DFT results

MnPdGa (space group P63/mmc) was studied in r²SCAN, where its modulus of rigidity (G) equals 48 GPa and its E equals 128 GPa.
Within r²SCAN+rVV10, Mo3IrTe5 (space group P-1) is found to have a ΔE_f of -0.27 eV/atom.
Bi2Ba2OSe4 (space group P4/mmm) was studied in r²SCAN, where its volume equals 28.5 Å3/atom.
Within r²SCAN+rVV10, orthorhombic dicalcium silicide is found to have a bulk modulus B of 40 GPa.
Within r²SCAN, Co9Ta2Ti (space group P-3m1) is found to have a theoretical density of 11.07 g/cc, a decomposition energy ΔE_d (compound minus competing phases) of 40 meV atom⁻¹, a cohesive energy of 5.36 eV/atom and an electronic density of states at the Fermi level N(E_F) of 0.70 per eV per atom.
Ga3NiO3 (space group Cm) was studied in r²SCAN, where its ΔE_f equals -1.54 eV/atom.
MnFe2IrO6 (space group Ibca) was studied in r²SCAN+U, where its theoretical density equals 7.06 g/cc and its decomposition energy ΔE_d (compound minus competing phases) equals 68 meV atom⁻¹.
Within r²SCANh, LaNbO4 (space group P21/c) is found to have a volume of 14.2 Å3/atom. When LaNbO4 (C2/c) is measured, the volume is 13.95 Å³/atom (diffraction).